DFT results

ZrPtSi (space group F-43m); r2SCAN; compression modulus: 166 GPa
Ni4Al2BiSb (space group Pm); PET-OMat-S (machine-learned potential); compression modulus: 115 GPa
altaite (PbTe); PBEsol; compression modulus: 45 GPa; vs experimental value: bulk modulus 39.8 GPa
Au2SnBi (space group P-6m2); MACE-MPA-0 (machine-learned potential); compression modulus: 68 GPa
Fe2CoNi (space group P-6m2); EAM (force field); compression modulus: 146 GPa
CuAu-ordered In0.5Ga0.5P (space group P-4m2); PBEsol; compression modulus: 74 GPa
AlGaSe3 (space group R32); LDA; compression modulus: 80 GPa
CaF2-type CoSi2; MACE-MPA-0 (machine-learned potential); compression modulus: 194 GPa; vs experimental value: CoSi2 (Fm-3m): bulk modulus 158 GPa (298 K, 660 A film on Si(100), from fitted C11 and C12, Brillouin scattering)
ScGaAlN3 (space group Imm2); PBE; compression modulus: 211 GPa
ordered InGa0.5Al0.5O3 (space group R3); MACE-MPA-0 (machine-learned potential); compression modulus: 180 GPa
FeSi-type RuSi (space group P213); AM05; compression modulus: 240 GPa
ordered W0.5Mo0.5Se2 (space group P-6m2); optB88-vdW; compression modulus: 47 GPa
LaLuO3 (space group P3m1); PBEsol; compression modulus: 136 GPa
Ag3Pt (space group Pm-3m); PBE; compression modulus: 122 GPa
AlN; PET-OMAD-S (machine-learned potential); compression modulus: 193 GPa; vs experimental value: bulk modulus 210.1 GPa (wurtzite, Brillouin scattering)
HfZrTi2N4 (space group Pmmm); PBEsol; compression modulus: 280 GPa
KI (space group Fm-3m); r2SCAN; compression modulus: 13 GPa; vs experimental value: bulk modulus 11.7 GPa (rocksalt, 293 K)
Ca2NF (space group P-3m1); PET-MAD-S 1.6 (machine-learned potential); compression modulus: 72 GPa
PbSi5N8 (space group Pm); PET-MAD-S 1.6 (machine-learned potential); compression modulus: 169 GPa
Hf2NbMoN4 (space group P3m1); PET-OMat-S (machine-learned potential); compression modulus: 266 GPa
ZnO (space group P42/mnm); rev-vdW-DF2; compression modulus: 125 GPa; vs experimental value: ZnO (P63mc): bulk modulus 139.9 GPa (ultrasonics)
GaNi3 (space group Pm-3m); PBEsol; compression modulus: 210 GPa
In6GaAlN8 (space group P3m1); PET-OMat-S (machine-learned potential); compression modulus: 132 GPa
Mg3ZnF8 (space group Pmmm); SevenNet-l3i5+D3(BJ) (machine-learned potential); compression modulus: 94 GPa
Cu; LDA; compression modulus: 180 GPa; vs experimental value: bulk modulus 137 GPa
ordered InSb0.5P0.5 (space group P-4m2); r2SCAN+D3(BJ)-ATM; compression modulus: 56 GPa
Ag2CuSn (space group P3m1); MACE-MPA-0 (machine-learned potential); compression modulus: 68 GPa
ordered HfSn0.5Si0.5O4 (space group I-4m2); SevenNet-0 (machine-learned potential); compression modulus: 195 GPa
Nb; PBE; compression modulus: 171 GPa; vs experimental value: bulk modulus 170.2 GPa (bcc)
ordered W0.75Mo0.25Te2 (space group P-6m2); rVV10; compression modulus: 41 GPa
W (space group Im-3m); revPBE; compression modulus: 305 GPa; vs experimental value: bulk modulus 311 GPa (bcc, single crystal, 300 K, adiabatic)
GaSb (space group P63/mmc); PBE; compression modulus: 53 GPa; vs experimental value: GaSb (F-43m): bulk modulus 56.2 GPa (300 K, from elastic constants)